Computed values

At the B3LYP level, Na2Ti6O13 (C2/m) shows a calculated minimum vertical gap between the valence and conduction bands of 4.86 eV. In experiments on Na2Ti6O13 (C2/m), the band gap is 3.5 eV (powder).

At the r2SCAN+rVV10 level, monoclinic KYbW2O8 shows a calculated minimum vertical gap between the valence and conduction bands of 1.04 eV.

According to an optimally tuned hybrid with spin-orbit coupling, LaRhO3 (Pnma) (geometry optimized with r2SCAN) has a calculated minimum vertical gap between the valence and conduction bands of 1.41 eV. Measurements on it find a band gap of 1.6 eV.

According to optB88-vdW, wurtzite CdSe has a calculated minimum vertical gap between the valence and conduction bands of 0.41 eV. Measurements on it find a band gap of 1.7 eV (bulk).

At the HSE06+D3 level, Bi12TiO20 (I23) shows a calculated minimum vertical gap between the valence and conduction bands of 3.95 eV.

At the PBE0 level, spinel ZnCr2O4 (DFT+U geometry obtained with the r2SCAN functional) shows a calculated minimum vertical gap between the valence and conduction bands of 5.37 eV.

According to HSEsol, Ta2NiS5 (Cmcm) has a calculated minimum vertical gap between the valence and conduction bands of 0.43 eV. Experiment gives Ta2NiS5 (Cmcm) a band gap of 0.3 eV (single crystal, 15 K, electronic Raman scattering).

At the r2SCAN0 level, Pb3Bi(PO4)3 (Cc) (on the r2SCAN structure) shows a calculated minimum vertical gap between the valence and conduction bands of 6.16 eV.

According to HSE, stibnite Sb2S3 (at the r2SCAN+rVV10 geometry) has a calculated minimum vertical gap between the valence and conduction bands of 1.97 eV. In the lab, it shows a smallest direct gap of 1.72 eV (single crystal, optical absorption).

According to mBJ, Na2Zn3(SeO3)4 (C2/c) (geometry optimized with r2SCAN) has a calculated minimum vertical gap between the valence and conduction bands of 4.97 eV.

At the HSEsol level, NaSb (P2_1/c) shows a calculated minimum vertical gap between the valence and conduction bands of 1.11 eV. In experiments on it, the band gap is 0.82 eV.

At the HSEsol level, Li2O (Fm-3m) shows a calculated minimum vertical gap between the valence and conduction bands of 7.29 eV.

According to B3LYP, CsMnBr3 (P63/mmc) has a calculated minimum vertical gap between the valence and conduction bands of 4.93 eV.

According to HSE06 with spin-orbit coupling, TlInP2Se6 (P-1) (at the r2SCAN+rVV10 geometry) has a calculated minimum vertical gap between the valence and conduction bands of 2.29 eV.

According to HSE06, corrected for spin-orbit coupling, defect chalcopyrite HgIn2Se4 has a calculated minimum vertical gap between the valence and conduction bands of 1.35 eV. Measurements on it find a band gap of 1.45 eV.

At the r2SCANh level, O'3-NaNiO2 shows a calculated minimum vertical gap between the valence and conduction bands of 1.93 eV.

According to CAM-B3LYP, inverse spinel CoGa2O4 (Imma) (DFT+U geometry obtained with the r2SCAN functional) has a calculated minimum vertical gap between the valence and conduction bands of 5.87 eV.

At the G₀W₀@HSE06 level, red bronze KMo3O9 (geometry optimized with r2SCAN) shows a calculated minimum vertical gap between the valence and conduction bands of 1.62 eV.

According to r2SCAN0, Li2ZnSnSe4 (Pc) has a calculated minimum vertical gap between the valence and conduction bands of 3.60 eV. Measurements on it find a band gap of 1.87 eV (monoclinic).

At the HSEsol level, LiMnPO4 (Pnma) shows a calculated minimum vertical gap between the valence and conduction bands of 5.40 eV.

At the r2SCANh level, rock-salt CsF shows a calculated minimum vertical gap between the valence and conduction bands of 7.15 eV.

According to r2SCANh, KSi2P3 (C2/c) (on the r2SCAN structure) has a calculated minimum vertical gap between the valence and conduction bands of 1.83 eV.

At the optB86b-vdW level, 3R-AgInO2 shows a calculated minimum vertical gap between the valence and conduction bands of 1.01 eV. In experiments on it, the smallest direct gap is 3.0 eV (3-layer polytype, powder, diffuse reflectance).

At the PBE0 level, 1:2 ordered perovskite Ba3MgTa2O9 shows a calculated minimum vertical gap between the valence and conduction bands of 5.86 eV.